First-principles data

Compound; Space group; System; Functional; Remark; Computed energy band gap [eV]; experiment
SrMn2P2; No. 164; -; r²SCAN+rVV10; -; 0.13; -
Ag2ZnSiS4; No. 1; -; HSE06 with spin-orbit coupling; -; 2.99; Ag2ZnSiS4 (monoclinic, Pc): band gap 3.28 eV (direct)
NaSmS2; No. 166; -; GW (G0W0 from HSE06); 4f levels left out; 4.09; -
Cu3AlAs2; No. 122; -; r²SCAN+rVV10; -; 0.13; -
CuTaO3; R-3c; -; HSE06; -; 2.10; band gap 2.23 eV (powder, diffuse reflectance)
WFe3Co8Ga4; No. 123; -; r2SCAN; -; 0.00; -
LaYCrO6; No. 9; -; r2SCAN; -; 2.21; -
MgAl2Se4; No. 166; -; DD-RSH-CAM with spin-orbit coupling; -; 2.55; -
La2(Te2O4)(SO4)2; No. 14; -; r²SCAN+rVV10; -; 1.54; -
InAlS2; No. 156; -; HSE06; -; 1.48; -
Th2VMn3; No. 194; -; r²SCAN+rVV10; -; 0.00; -
HSi2O3F3; No. 143; -; HSE06; -; 8.26; -
SrGa2O3S; P-31c; -; r²SCANh; -; 4.30; -
MgVO2; No. 166; -; r²SCANh; -; 3.08; -
RbSrNbO4; No. 19; -; HSE06; -; 5.98; -
Y2Te2S; No. 59; -; r²SCAN+rVV10; -; 1.18; -
2H delafossite AgAlO2; -; -; HSE06; -; 2.85; AgAlO2 (Pna21): band gap 2.83 eV
Fe3SnSi; No. 8; -; r2SCAN; -; 0.00; -
Y4FeTaO10; No. 26; -; r²SCAN+U; -; 0.00; -
Bi2FeTe5; No. 1; -; r²SCAN+rVV10; without spin-orbit coupling; 0.35; -
La2Ru2RhGe; No. 12; -; r2SCAN; -; 0.00; -
MgZnGa2O5; No. 10; spin polarisation off; r²SCAN+U; -; 3.18; -
Pb2RuO4; No. 135; -; HSE06; -; 1.76; -
ScZrF7; No. 44; -; r²SCAN+rVV10; -; 5.92; -
Pd2InSb3; No. 4; spin polarisation off; r²SCAN+rVV10; -; 0.00; -
Ti2OSe2; No. 2; -; r²SCAN+rVV10; -; 0.00; -
Zr2IrSn; No. 123; -; r2SCAN; -; 0.00; -
Ti5Co8Rh2In5; I4/m; -; r2SCAN; -; 0.00; -
AgFeO(SeO3); No. 4; -; r²SCAN+U+rVV10; -; 2.60; -
CaSb; No. 189; spin polarisation off; r2SCAN; -; 0.00; -
Ga3AlN4; P63mc; -; HSE06; -; 3.81; Ga3AlN4 (alloy, P63mc): band gap 3.95 eV (film, 106 nm, 300 K, spectroscopic ellipsometry)
SiB2O5; No. 55; -; HSE06; -; 8.40; -